DFT results

Within GGA-PBE, LaYAl2O6 (P4/mmm, #123) (+1.6% axial strain along [001] at fixed cross-section) is found to have a computed smallest direct gap of 3.118 eV. Within DFT-LDA, CuS2 (Pnnm) (remark: doubtful: it includes the strain energy of another functional's geometry) is found to have a ΔEf of -0.30 eV per atom. tetragonal BaTiO3 (P4mm) (-0.5% biaxial strain in the (100) plane) was studied in rigid-ion Morse (force field) (remark: doubtful), where its strain energy equals 0.423 meV/atom and its mean in-plane stress σ∥ (positive = tensile) equals -1.053 GPa. Within GGA-PBEsol, Ru2Rh (P-3m1, #164) is found to have a ρ0 × λ (∥ c) of 6.209 10⁻¹⁶ Ω m². In5AlP5As (P3m1, #156) (under uniaxial strain of +1.6% in the [1-100] direction) was studied in GGA-PBEsol, where its computed electronic band gap equals 0.37 eV. wurtzite magnesium telluride ((0001)-plane biaxial strain: +1.5%) was studied in PBE+D3(BJ), where its lowest optical phonon frequency at Γ (imaginary shown as negative) equals 37.03 1/cm. Within HSE06@PBE, r-boron nitride (R3m, #160) is found to have a computed electronic band gap of 5.36 eV. In the lab, BN (R3m) shows an optical gap of 5.95 eV (3-layer polytype, 8 K, micro-photoluminescence). Within r2SCAN meta-GGA, D019 YAl3 (P63/mmc) (-2.4% biaxial strain in the (0001) plane) is found to have a mean atomic volume of 18.8 Å³/atom. Within HSE06@PBE, Ca2PI (R-3m) is found to have a computed electronic band gap of 2.61 eV. Within r2SCAN meta-GGA, HfZrSiN3 (P3m1, #156) is found to have a D_calc of 8.998 g/cc, a ⟨dNN⟩ of 2.078 angstrom, a cell length a of 2.986 angstrom, a lattice constant c of 8.120 angstrom and an avg. NN distance at the Si site (6 neighbors) of 1.992 angstrom. CsNdTe2 (R-3m, #166) was studied in HSE06 hybrid DFT, where its largest single-site spin moment (m_max) equals 2.878 Bohr magnetons. Sc2InAlN4 (Cmmm, #65) was studied in r2SCAN+rVV10, where its mean atomic volume equals 10.9 Å³/atom. Within SevenNet-l3i5 (machine-learned potential), Ta2PtCu (P4/mmm) (remark: without LO-TO splitting) is found to have a highest-frequency Γ mode without LO–TO splitting of 182 1/cm. Al4AsSb3 (R3m) (+1% biaxial strain in the (0001) plane) was studied in GGA-PBE, where its me* equals 0.08 m₀. Within GGA-PBE, Sn3C2Ge (Cmc21) is found to have a D_calc of 6.209 g/cc, a ⟨dNN⟩ of 2.292 angstrom, a cell length a of 3.803 angstrom, a b of 20.09 angstrom, a lattice constant c of 6.341 angstrom and a Sn-site bond distance averaged over the first neighbor shell of 2.255 angstrom. InGa2P3 (I-4m2, #119) was studied in r2SCAN meta-GGA, where its computed electronic band gap equals 1.62 eV.